DFT results

[HISS] Ni2AgCu5 (Pmm2), -2% uniaxial strain along [100]: average volume per atom = 12.1 Å^3/atom
[r²SCAN] ZrGa2-type TiAl2, under 3 GPa pressure: average volume per atom = 15.3 Å^3/atom; vs experiment: TiAl2 (Cmmm) at ambient pressure: volume = 16.09 Å³/atom (diffraction)
[AM05] Co-Cu compound CoCu3 (Pm-3m, no. 221), magnetic configuration: parallel: average volume per atom = 11.1 Å^3/atom
[rVV10] C3H20N4S10 (Fmm2, no. 42): average volume per atom = 13.7 Å^3/atom